DFT results

Formula  Space group  Case  lab value  Method  Result
triclinic V₂Cr₂Tl₃KCl₁₀F₂  P1  -  -  HSE  theoretical band gap 2.85 eV
hexagonal TaSe₂  P6̄2c  -  -  r2SCAN+D4  exfoliation energy (E_exf) 14.4 meV/Å²
cubic TiOs₂Si  Fm3̄m  -  -  r2SCAN+rVV10  bulk modulus K 305 GPa
monoclinic Mg₆SeS₅(1 0 1̄) surface  C2/m  -  -  r²SCAN  surface energy γ 0.47 J/m^2
tetragonal Pb₂InCu(1 0 3) surface  P4/nmm  -  -  r²SCAN  work function Φ 3.88 eV
triclinic SiBAsO₆  P1  -  -  r2SCAN+rVV10  theoretical band gap 4.78 eV
monoclinic TiBiNaO₄  P2₁/c  -  -  HSE  theoretical direct band gap 3.94 eV
HgIr2S5  C2/m  -  -  G₀W₀@r2SCAN (with r2SCAN's spin-orbit coupling added)  theoretical spin-orbit-corrected G0W0 minimum direct gap 0.76 eV; lowest direct bandgap relative to the fundamental bandgap (one-shot GW with spin-orbit interaction) 0.00 eV
trigonal Os₆Ru₄₅W₄Ca  P3m1  -  -  r²SCAN  magnetic moment per atom 0.00 μB per atom
monoclinic SrBePO₅H  P2₁/c  -  -  HSE  theoretical band gap 7.56 eV
hexagonal GeSb₄Te₇  -  -  -  vdW-DF-cx  average surface energy of the equilibrium crystal shape 0.35 J/m^2; largest {hkl} Wulff area fraction 46 %; flatness of the equilibrium crystal shape 2.17; elongation of the equilibrium crystal shape 1; sphericity Ψ of the equilibrium particle shape 0.83; formation energy of a 5 nm nanoparticle -0.019 eV/atom
orthorhombic Hf₆NTe₂  P2₁2₁2  -  -  r²SCAN  E_form -0.84 eV/atom
orthorhombic GaWVB₂  Pmmn  -  -  r²SCAN  G 164 GPa; Young's modulus E 405 GPa
orthorhombic SnZnN₂  Pmc2₁  -  -  r2SCAN+rVV10  density ρ 6.59 g/cm³; decomposition energy (negative if stable) -103 meV/atom; cohesive energy 3.81 eV/atom
hexagonal NbRbTe₂(101̄2) surface  P6₃/mmc  -  -  r²SCAN  surface energy γ 0.29 J/m^2
AsTeS2  P1  -  -  r2SCAN+rVV10  density ρ 3.81 g/cm³; decomposition energy (negative if stable) 63 meV/atom; cohesive energy 2.97 eV/atom
rhombohedral Ag₃K₂Cs₇As₂I₆  R3̄m  -  -  r2SCAN+rVV10  magnetic moment per atom 0.00 μB per atom
rutile MnO₂  -  -  ordered moment 2.34 μB (rutile, for Mn, neutron scattering)  r2SCAN+rVV10  max. atomic moment 2.38 μ_B; magnetization 0.00 T; min(E_non-FM) − EFM -60 meV per magnetic atom
BeHfN2  P3m1  -  -  r²SCAN  magnetic moment per atom 0.00 μB per atom
rhombohedral W₄TiC₅(011̄8) surface  R3̄m  -  -  r²SCAN  work function Φ 5.04 eV
tetragonal AlZnMgNaTe₄  I4̄  -  -  HSE  theoretical band gap 2.56 eV
monoclinic AlTeO₄H(0 0 1) surface  P2₁/m  -  -  r2SCAN+D4  ionisation energy 5.72 eV
Tl2WO6  P2/c  -  -  r²SCAN  E_form -1.43 eV/atom
Ga2AlS4  P63/mmc  no spin  -  r2SCAN+rVV10  E_form -0.95 eV/atom